Simulation summary

orthorhombic TiCaO<sub>3</sub> (Pnma) by BEEF-vdW -> average volume per atom 11.6 Å³ per atom; vs experiment: volume 11.18 Å³/atom (diffraction)
BaSrTl4O4 (P2/m) by r²SCAN+D3(BJ) -> average volume per atom 21.5 Å³ per atom
Cu<sub>2</sub>AgPt (I4/mmm) by MACE-MPA-0 (machine-learned potential) -> average volume per atom 14.4 Å³ per atom
NiTiHfSi<sub>2</sub> (I-4m2) by r²SCAN+rVV10 -> average volume per atom 15.1 Å³ per atom